α-rhombohedral B, under biaxial strain of -1.6% in the (10-10) plane | PET-OMAD-S (machine-learned potential) | mean κ$_{lat}$ (T = 300 K) 124.0 W/(m K) | basal-plane (⊥ c) lattice thermal conductivity at room temperature 104.5 W/(m K) | c-axis component of the lattice thermal conductivity tensor at room temperature 163.0 W/(m K) | average κ$_L$ at room temperature (isotopically pure) 149.3 W/(m K) [observed: unstrained B (phase not stated): thermal conductivity = 27 W/(m K) (near room temperature), thermal conductivity = 28.6 W/(m K) (polycrystal, 293 K)]
zinc-blende BeSe, at 4 gigapascals | GGA-PBEsol | polycrystalline Poisson's ratio ν (Hill average) 0.251 | longitudinal sound velocity v$_l$ (polycrystalline) 6.141 km/s | S-wave velocity of the polycrystalline material 3.539 km/s | Debye temperature (elastic) 463.2 K
LaCo2B2 (space group I4/mmm), +3% uniaxial strain along [001] | CHGNet 0.3.0 (machine-learned potential) | frequency of the lowest Γ-point optical mode (negative values denote imaginary frequencies) 76.47 cm⁻¹
CsCl-type RhIn (space group Pm-3m) | SevenNet-0 (machine-learned potential) | atomic volume 17 Å^3/atom [observed: volume = 16.32 Å³/atom (diffraction)]
trigonal ordered Sc$_{0.5}$Al$_{0.5}$N (space group P3m1) | GGA-PBEsol | modulus of rigidity (Hill average) 62.40 GPa | E$_{Hill}$ 165.9 GPa | C$_{11}$ 271.6 GPa | C$_{12}$ 126.5 GPa | C$_{13}$ 133.0 GPa
orthorhombic ordered Ge$_{0.25}$Si$_{0.75}$ (space group Fmm2), +2% uniaxial deformation along [100], cell otherwise fixed | HSE (remark: doubtful: the step to a band edge, which was taken from another method's bands, may not hold here) | theoretical min. direct gap 0.643 eV
cubic HgF$_2$ (space group Fm-3m) | r²SCAN | a 5.563 Å | mass density 9.206 g cm⁻³ | nearest-neighbor distance averaged over all atoms 2.409 Å | shortest Hg nearest-neighbour distance 2.409 Å | longest Hg bond length in the first coordination shell 2.409 Å [observed: a = 5.54 Å (fluorite type)]
antifluorite Rb$_2$Te, uniaxially strained by -1% along [001] | r²SCAN | mass density 3.177 g cm⁻³ | nearest-neighbor distance averaged over all atoms 3.701 Å | shortest Rb nearest-neighbour distance 3.701 Å | longest Rb bond length in the first coordination shell 3.701 Å | mean ε$_{trans}$ 0.300 % [observed: unstrained Rb2Te (phase not stated): density = 3.62 g/cm³ (pycnometric)]
hexagonal NaNbS$_2$ (space group P6$_3$/mmc), -1.5% uniaxial deformation along [0001], cell otherwise fixed | GGA-PBEsol | harmonic average of the effective mass of holes over crystal directions 0.617 m_0
L12 LaSn$_3$ | GGA-PBEsol | longitudinal sound velocity v$_l$ (polycrystalline) 3.721 km/s | S-wave velocity of the polycrystalline material 2.056 km/s | Debye temperature (elastic) 228.8 K [observed: Debye temperature = 205 K (calorimetric, experimental value quoted from Bucher et al.)]
Ta2WN3 (space group P-62m) | MACE-MPA-0 (machine-learned potential) | modulus of rigidity (Hill average) 76.43 GPa | E$_{Hill}$ 213.8 GPa | C$_{11}$ 463.3 GPa | C$_{12}$ 365.7 GPa | C$_{13}$ 255.4 GPa | C$_{33}$ 498.4 GPa
WRuRhAl (space group P4mm) | PET-OMat-S (machine-learned potential) (remark: without LO-TO splitting) | highest Γ-point phonon frequency 331 cm⁻¹
otavite (CdCO3) (space group R-3c) | GGA-PBEsol | compression modulus 103 GPa [observed: bulk modulus = 97 GPa]
tetragonal PbZnSe$_2$ (space group P-4m2), lattice fixed to that of CdZnSe$_2$ | LDA | theoretical band-gap energy 0.0 eV
trigonal WSiC$_2$ (space group P3m1) | MACE-MPA-0 (machine-learned potential) | modulus of rigidity (Hill average) 84.12 GPa | E$_{Hill}$ 215.8 GPa | C$_{11}$ 283.1 GPa | C$_{12}$ 70.87 GPa | C$_{13}$ 122.2 GPa | C$_{33}$ 303.7 GPa
tetragonal PtS | r²SCAN | atomic volume 19 Å^3/atom [observed: volume = 18.36 Å³/atom (diffraction)]